| Compound | Space group | Case | Functional | Result | observed |
|---|---|---|---|---|---|
| platinum | - | - | PET-OMAD-S (machine-learned potential) | volume 15.0 Å³/atom | volume = 15.09 Å³/atom (diffraction) |
| AsGaLuP | Pmm2, orthorhombic | +0.8% (010) biaxial strain | DFT (PBE) | volume 27.0 Å³/atom | - |
| Bi2LaO6Ru | R3, rhombohedral | - | DFT (PBE) | magnetic moment 0.10 μB/atom | - |
| MoSSe | - | 2D form | revPBE | electron affinity 4.01 eV | - |